(010)-oriented monoclinic HfTi₂Si₃C₆ surface (Cm, no. 8), 9.7 Å slab by DFT (PBE) → computed E_gap 0.7 eV
Hf3ZrO8 (P1) by revTPSS → computed E_gap 4.2 eV
orthorhombic Si₂GeO₆ (C222, no. 21) by DFT (PBE) → computed E_gap 4.5 eV
(10-10)-oriented hexagonal Ta₂V₃Si surface (P6₃/mmc, no. 194), 8.6 Å slab by DFT (PBE) → computed E_gap 0.0 eV
monoclinic GeO₂ (germanium(IV) oxide) (C2/m, no. 12), (001) facet, 19.2 Å slab by DFT (PBE) → computed E_gap 1.5 eV; vs experiment: bulk GeO2 (rutile, P42/mnm): band gap 4.68 eV (10 K, optical absorption)
(110)-oriented cubic NaAgO surface (F-43m, no. 216), 9.9 Å slab by DFT (PBEsol) → computed E_gap 0.0 eV
2H-tungsten(IV) telluride by DFT-LDA → computed E_gap 0.8 eV; vs experiment: WTe2 (1T' monolayer, Pmn21): band gap 0.06 eV (monolayer, film, doped, ARPES)
orthorhombic Pb₂HfSnO₆ (Pmm2, no. 25) by HSEsol → computed E_gap 3.4 eV